First-principles data

ordered Sr0.5Ca0.5F2 in P4/mmm by DFT (LDA) => ΔEf -4.17 eV atom⁻¹
B5N4As in I-4 by DFT-HSE06 (remark: doubtful) => conduction-band effective mass 0.34 m_e
ordered K1.5Na0.5N2Br in Cm by DFT-PBEsol => ΔEf -0.77 eV atom⁻¹
ordered YGa0.5Al0.5 in P4/mmm by PET-OMAD-S (machine-learned potential) => average volume per atom 22.3 Å³/atom
TaSn in P213 by DFT-PBEsol => average volume per atom 19.5 Å³/atom
ordered Sr0.5Ca0.5SnO3 in Pmc21 by SevenNet-l3i5 (machine-learned potential) => average volume per atom 13.3 Å³/atom
ordered GaP0.75Sb0.25 in I-42m by DFT (LDA) => average volume per atom 21.4 Å³/atom
FeGaPb in F-43m by DFT-PBEsol (remark: not the ground state) => lowest optical phonon frequency at Γ (imaginary shown as negative) 131.3 cm-1
HfAl5 in Cmmm by DFT-HSE06 => ΔEf -0.22 eV atom⁻¹
GaAl4AsSb4 in R3m, +3% biaxial strain in the (0001) plane by DFT-PBEsol => cell parameter a 4.420 Å, c 51.61 Å, ρ_calc 4.220 g cm⁻³, mean nearest-neighbour (NN) spacing 2.623 Å, shortest bond length from Al to its first coordination sphere 2.461 Å, maximum first-shell Al–neighbour separation r_max 2.691 Å
Rh2In3 in P-3m1, under 4 GPa pressure by PET-OMat-S (machine-learned potential) (remark: without LO-TO splitting) => top zone-centre optical mode 201 cm-1
TaNb2Ti2N5 in P3m1 by SevenNet-l3i5 (machine-learned potential) => ΔEf -1.28 eV atom⁻¹
BaTiNb2O8 in C2/m by DFT-PBEsol => ΔEf -2.86 eV atom⁻¹
Cs5F4Cl in C2/m, +3.38% shear strain between [100] and [010] by DFT-PBEsol => E_strain 1.391 meV/atom, σ_shear 0.454 GPa
InBSb2 in P-4m2, +1% uniaxial strain along [100] by TM => average volume per atom 25.1 Å³/atom
Ti5S4 in I4/m by DFT-PBEsol (remark: without LO-TO splitting) => top zone-centre optical mode 387 cm-1
In2AlP2Sb in P3m1 by PET-OMat-S (machine-learned potential) => ΔEf -0.18 eV atom⁻¹
GaSb-I, under 4.5 GPa pressure by DFT-HSE06 => average volume per atom 26.9 Å³/atom
ordered InAs0.25P0.75 in Pm-3m, under uniaxial strain of -1% in the [110] direction by DFT-HSE06 => E_strain 0.541 meV/atom, axial stress under uniaxial loading (tensile positive) -0.897 GPa
TaV2Si6 in C222, fixed TaNb2Si6 cell by HISS => mean density of states in a window of roughly ±0.2 eV centred on EF 0.309 states/eV per atom
CdSb2 in I4122 by DFT-PBEsol => K0 36 GPa
Fr2PI3Br2 in Cm by r²SCAN+D3(BJ)-ATM => hole effective mass (harmonic mean over directions) 1.672 m_e, mixing energy relative to Fr2PBr5 and Fr2PI5 in the I4mm structure 7.735 meV/atom
Mg2BeN2 in I4/mmm by DFT-r2SCAN => ρ_calc 2.690 g cm⁻³, mean nearest-neighbour (NN) spacing 1.772 Å, cell parameter a 3.107 Å, c 10.95 Å, Mg-site bond length averaged over the 5 nearest neighbours 2.202 Å
LaSF in Pnma by r²SCAN+D3(BJ)+SOC => average volume per atom 22.4 Å³/atom [experiment: LaSF (P4/nmm): volume = 18.96 Å³/atom (diffraction)]
Nb5Mn in P4/mmm by MS0 => mean density of states in a window of roughly ±0.4 eV centred on EF 0.951 states/eV per atom
ZrPtNi4 in F-43m, under 7.5 GPa pressure by DFT (LDA) => mean density of states in a window of roughly ±0.2 eV centred on EF 0.984 states/eV per atom
Ga2Al4P3As3 in Pmm2 by DFT-PBEsol (remark: without LO-TO splitting) => top zone-centre optical mode 447 cm-1
Ti2CuPd5 in I4/mmm, (001) in-plane biaxial strain of -3.6%, no out-of-plane cell relaxation by DFT-PBEsol => spin polarization around the Fermi energy 32.25 %, E_strain 55.82 meV/atom, mean in-plane normal stress in the tension-positive convention -19.29 GPa
ordered Mg0.8Zn0.2Se in R3m by DFT-r2SCAN => ΔEf -1.33 eV atom⁻¹
LuAlNb2O8 in Cm, on the lattice of LuGaNb2O8 by DFT-PBEsol => lowest optical phonon frequency at Γ (imaginary shown as negative) 85.47 cm-1, mean electronic dielectric constant ε∞ 4.334, long-wavelength refractive index n∞ averaged over polarisation directions 2.082
Ag2SnSTe2 in Cmc21 by DFT-HSE06 => computed band gap Eg 0.57 eV
Cu2SiSeTe2 in Cmc21 by PET-OMat-S (machine-learned potential) => K0 54 GPa